{"compound": "tetragonal SnIn2ZnSb4", "space_group": "I-42m", "method": "HSE06+D3", "calculated least direct gap [eV]": 0.63, "calculated band gap with spin-orbit coupling [eV]": 0.37, "density [g/cm³]": 5.89, "energy above competing phases [meV/atom]": 5}
{"compound": "tetragonal CaB2C2", "space_group": "I4/mcm", "method": "Boltzmann equation in r2SCAN", "share of the lattice thermal conductivity that is tunnelling between modes at 300 K by the Boltzmann equation in r2SCAN [%]": 1.06, "ratio of the best direction's lattice thermal conductivity to the worst's at 300 K by the Boltzmann equation in r2SCAN": 3.12, "lattice thermal conductivity in its worst direction at 300 K by the Boltzmann equation in r2SCAN [W/(m K)]": 14.39, "mean width of the phonons, as a share of their frequency, at 300 K by the Boltzmann equation in r2SCAN [%]": 0.51, "mean lattice thermal conductivity at 300 K by the Boltzmann equation in r2SCAN [W/(m K)]": 34.74, "mean lattice thermal conductivity in r2SCAN at 300 K in grains of 20 nm [W/(m K)]": 14.58}
{"compound": "Ba4Ta2O9", "space_group": "P63/m", "system": "wavelength: 589", "method": "HSE06 with independent particles, at 589 nm", "refractive index at 589 nm, if that lies below the direct gap, on HSE06's bands": 1.90, "birefringence at 589 nm, if that lies below the direct gap, on HSE06's bands": 0.066}
{"compound": "Cu3Au-type Pt3Mn", "method": "r2SCAN", "redness a* less yellowness b*": 9.6}
{"compound": "tetragonal Ga4Sr", "space_group": "I4/mmm", "method": "r2SCAN", "shear modulus [GPa]": 32, "Young's modulus [GPa]": 81}
{"compound": "triclinic MoYN2", "space_group": "P-1", "method": "r2SCAN", "volume [Å³ per atom]": 11.9}
{"compound": "HfCrAl", "space_group": "Amm2", "method": "r2SCAN", "energy of formation [eV per atom]": -0.25}
{"compound": "monoclinic AgZn2O4B", "space_group": "P2_1/c", "method": "r2SCAN", "shear modulus [GPa]": 25, "Young's modulus [GPa]": 68}
{"compound": "triclinic ordered GeSe0.875S0.125", "space_group": "P-1", "method": "strained cells' levels (r2SCAN, without spin-orbit coupling)", "holes' deformation potential [eV]": 1.8}
{"compound": "orthorhombic HfGd2O5", "space_group": "Cmcm", "method": "r2SCAN", "energy of formation [eV per atom]": -3.75}
{"compound": "B33 PdZr", "system": "compare: elements", "experiment": "PdZr (Cm): formation enthalpy -122.6 kJ/mol (high-temperature mixing calorimetry at 1400 K)", "method": "PBEsol", "volume in PBEsol [Å³ per atom]": 18.50, "formation energy in PBEsol [eV per atom]": -0.671}
{"compound": "trigonal LaSrTe2", "space_group": "P-3m1", "method": "r2SCAN+rVV10", "energy of formation [eV per atom]": -1.93}